First-principles data

According to r²SCAN+rVV10, a (110)-oriented fcc iridium surface (8.1 Å film) has a work function of 5.02 eV. As measured, the (110) surface of Ir (Fm-3m) has a work function of 5.42 eV (single crystal, (110) face, recommended value from a review of measurements).

According to PBE+D3(BJ), a sheet of 2H-tantalum disulfide (3 layers) has a work function of 5.96 eV. When TaS2 (P63/mmc) is measured, the work function is 5.6 eV.

At the optB88-vdW level, a (100)-oriented RuNiSi2 surface (P2_1, #4) (4.6 Å film) shows a work function of 4.50 eV.

At the vdW-DF-C09 level, a (100)-oriented VWN2 surface (Imm2, #44) (9.8 Å film) shows a work function of 4.32 eV.

According to PBEsol, a (10-10)-oriented NaLi6Sc surface (R-3m, #166) (7.2 Å film) has a work function of 2.78 eV.

At the r2SCAN level, a (10-10) film of TaNbC2 (about 8 Å thick) shows a work function of 4.61 eV.

According to PBEsol, a (001)-oriented Ru2GaP surface (P2_1, #4) (9.7 Å film) has a work function of 4.67 eV.

According to r²SCAN+SOC, a (001)-oriented Hf2TiCN2 surface (I4/mmm, #139) (13.7 Å film) has a work function of 2.25 eV.